Calculated properties

Task: estimate the PBEsol result for DyCuNiGe2 (I-4m2, No. 119).
Answer: volumetric mass density 8.907 g/cm3, ⟨d_NN⟩ 2.512 Å, cell parameter a 4.007 Å, unit-cell edge length c 9.987 Å and average of the 16 shortest interatomic distances from the Dy site 3.146 Å

Task: estimate the PBEsol result for Fe3Ir4Si (I4/mmm, No. 139) (remark: not the ground state; without LO-TO splitting).
Answer: highest-frequency Γ mode without LO–TO splitting 333 cm^-1

Task: estimate the r²SCAN result for CrRh3 (Pm-3m, No. 221) (↑↑ spin arrangement) (remark: doubtful).
Answer: volume per atom 13.6 Å3/atom

Task: estimate the HSE06 result for Cd2ZnSSe2 (Cmc21, No. 36) (-2.4% [100] uniaxial strain).
Answer: volume per atom 25.4 Å3/atom

Q: What does LDA give for AuNi2In2 (I4mm, No. 107) (remark: doubtful: it includes the strain energy of another functional's geometry)?
A: The formation energy per atom is 0.04 eV per atom.

Q: What does r²SCAN+rVV10 give for RuFeP4 (P2/m, No. 10) (+1% equibiaxial strain in (001))?
A: The average electron effective mass is 1.15 m_e.

Task: estimate the r²SCAN result for beta-aluminium titanate (-1.2% equibiaxial strain in (001)).
Answer: hole effective mass (harmonic mean over directions) 1.115 m_e, strain energy 4.034 meV atom⁻¹ and avg. in-plane stress (+ = tension) -5.087 GPa

Q: What does TM give for MoTlOF2 (Imma, No. 74) (ordered variant in C2/m) (remark: doubtful: it includes the strain energy of another functional's geometry)?
A: The energy difference ΔE with respect to the P4/mmm ordered configuration is -36.84 meV atom⁻¹.

Task: estimate the HISS result for HfTa2SiC4 (P3m1, No. 156).
Answer: calculated VBM–CBM gap 0.00 eV

Task: estimate the r²SCAN result for C4H10Cl2N10Zn (C2/c, No. 15) (under 8 GPa).
Answer: calculated VBM–CBM gap 4.65 eV

Q: What does PBEsol give for VMn3Pd12 (P4/mmm, No. 123)?
A: The volume per atom is 14.2 Å3/atom.

Q: What does OFR2 give for Rb2SnCl4I2 (I4/mmm, No. 139)?
A: The reflectance R at λ = 589 nm is 13.14 %, the n at 589 nm is 2.126, the k at 589 nm is 0.135, the n at 193 nm is 2.034 and the k at 193 nm is 0.929.

Q: What does r²SCAN give for GaAlN2 (Cm, No. 8) (+1.5% equibiaxial strain in (100))?
A: The hole effective mass (harmonic mean over directions) is 0.558 m_e, the strain energy is 6.804 meV atom⁻¹ and the avg. in-plane stress (+ = tension) is 6.706 GPa.

Q: What does r²SCAN+D3(BJ) give for InAlP2 (P-4m2, No. 115)?
A: The volume per atom is 22.6 Å3/atom.

Q: What does r²SCAN give for Cr3Sn (Pm-3n, No. 223)?
A: The bulk modulus B is 218 GPa.

Q: What does PBEsol give for Pb4ZnSeTe4 (I4/mmm, No. 139)?
A: The Debye characteristic temperature from elastic data is 176.9 K.

Task: estimate the MS1 result for Pb2ZrSnO6 (P4/mmm).
Answer: median optical excitation energy 6.192 eV

Task: estimate the r²SCAN+D3(BJ) result for Hf2NbTe6 (P-31m, No. 162) (P-31m configuration, 33% heteroatomic pairs).
Answer: volume per atom 29.2 Å3/atom

Task: estimate the SCAN+rVV10 result for TiPdPb (F-43m, No. 216).
Answer: hole effective mass (harmonic mean over directions) 0.722 m_e

Q: What does RS-DDH+SOC give for C4H6O2Se2 (P-1) (on the lattice of C4H6O2S2)?
A: The calculated VBM–CBM gap is 3.49 eV.

Q: What does r²SCAN give for HfPdCdAl (F-43m, No. 216)?
A: The bulk modulus B is 134 GPa.

Q: What does HSE06 give for TaN (P-62m) (+3% uniaxial strain along [1-100])?
A: The calculated VBM–CBM gap is 0.00 eV.
As measured, unstrained TaN (ε, hexagonal, P-62m) has a band gap of 0 eV (a metal, no gap).

Task: estimate the PBEsol result for Au2AgSb (P4/mmm) (on the lattice of Pd2AgSb).
Answer: C44 61.45 GPa

Task: estimate the HSE06 result for MgZn7S4Se4 (P3m1).
Answer: calculated VBM–CBM gap 2.68 eV

Q: What does optB88-vdW give for Hf3ZrBi2As2 (P3m1, No. 156)?
A: The electronic DOS in a window of about ±0.2 eV centered on the Fermi energy is 0.286 states/eV per atom.

Q: What does PET-OMat-S (machine-learned potential) give for B20 RuGe (P213, No. 198) (-0.75% [001] uniaxial strain)?
A: The strain energy is 0.292 meV atom⁻¹ and the tension-positive uniaxial stress is -0.923 GPa.

Q: What does r²SCAN give for CrIrGa (P3m1, No. 156)?
A: The C13 is 93.13 GPa, the C33 is 328.1 GPa, the C44 is 60.95 GPa, the largest local magnetic moment (spin contribution) is 3.291 μ_B, the polycrystalline Poisson's ratio ν (Hill average) is 0.354 and the longitudinal sound velocity v_l (polycrystalline) is 4.611 km/s.

Q: What does HSE06 give for Lu2MoO6 (I-42m, No. 121)?
A: The C33 is 229.4 GPa, the C44 is 42.03 GPa, the polycrystalline Poisson's ratio ν (Hill average) is 0.340, the longitudinal sound velocity v_l (polycrystalline) is 5.282 km/s, the transverse wave speed c_T in a polycrystalline solid is 2.603 km/s and the Debye characteristic temperature from elastic data is 363.7 K.

Q: What does PBEsol give for BaAg2SnSe4 (I-42m)?
A: The volume per atom is 27.3 Å3/atom.
Experiment gives BaAg2SnSe4 (I222) a volume of 27.81 Å³/atom (298 K, diffraction).

Q: What does PBEsol give for NbCr8 (I4/mmm, No. 139)?
A: The formation energy per atom is 0.06 eV per atom.

Task: estimate the AM05 result for TiAgNiGa (F-43m, No. 216).
Answer: volume per atom 14.1 Å3/atom

Task: estimate the PET-OMat-S (machine-learned potential) result for cesium hexachloroniobate(V) (CsNbCl6) (F-43m, No. 216) (remark: without LO-TO splitting).
Answer: highest-frequency Γ mode without LO–TO splitting 344 cm^-1